[DFT (PBEsol)] AgAuPbO₂ (C2/c, No. 15): volume = 17 Å3/atom
[SCAN+rVV10] Pd4Se (P-421c), -2% biaxial strain in the (001) plane: volume = 15 Å3/atom
[PBEsol+D3(BJ)] ZnTe (F-43m), +2.4% uniaxial strain along [001]: volume = 27 Å3/atom [expt.: unstrained ZnTe (F-43m): volume = 28.22 Å³/atom (diffraction)]
[DFT (PBEsol)] HfSiC₂ (P6₃mc, No. 186), P = 2.5 GPa: volume = 13 Å3/atom